1. rhodium monotelluride (space group P63/mmc): PBE lowest q = 0 optical phonon frequency ν_opt (minus sign if imaginary) 78.25 cm^-1
2. ordered Mg0.625Zn0.375S0.875Se0.125 (space group P3m1): PET-OMat-S (machine-learned potential) lowest q = 0 optical phonon frequency ν_opt (minus sign if imaginary) 29.99 cm^-1
3. ordered Ga0.5Al0.5N (space group P3m1), P3m1-type order, 17% pairs of dissimilar atoms: PBEsol a-axis length 3.147 angstrom, cell parameter along the c axis 15.27 angstrom, crystallographic density Dx 4.745 g/cc, average nearest-neighbor distance 1.912 angstrom
4. Ca2TiSnO6 (space group P4mm), on the lattice of Pb2TiSnO6: PBEsol (remark: doubtful) orientationally averaged effective hole mass (harmonic average) 1.599 mₑ
5. H4NF (space group P63mc), +1% biaxial strain in the (0001) plane, other dimensions held: HSE06@PBE calculated bandgap 8.10 eV
6. Rb3HI2 (space group P4/mmm): PBE+D3 (remark: doubtful) orientationally averaged effective hole mass (harmonic average) 3.724 mₑ
7. As2Cl2CrZn3 (space group Cmm2): MACE-MPA-0 (machine-learned potential) lowest q = 0 optical phonon frequency ν_opt (minus sign if imaginary) 37.20 cm^-1
8. AlNbRu2 (space group Fm-3m), at p = 4.5 GPa: r²SCAN volume 14.3 Å³/atom [measured: AlNbRu2 (Fm-3m) at ambient pressure: volume = 14.43 Å³/atom (diffraction)]
9. CCrS (space group Pmn21): MACE-MPA-0 (machine-learned potential) (remark: doubtful: it relaxed to a cell whose proportions differ from the given one's by over 8%) volume 12.0 Å³/atom
10. ordered CdS0.5Te0.5 (space group P3m1), biaxial ε∥ = +2%, (0001) plane: PET-OMat-S (machine-learned potential) lowest q = 0 optical phonon frequency ν_opt (minus sign if imaginary) 33.56 cm^-1
11. BrClPt (space group Cc): LDA bulk modulus K 29 GPa
12. hcp yttrium: PBE volume 33.0 Å³/atom [measured: volume = 33.79 Å³/atom (diffraction)]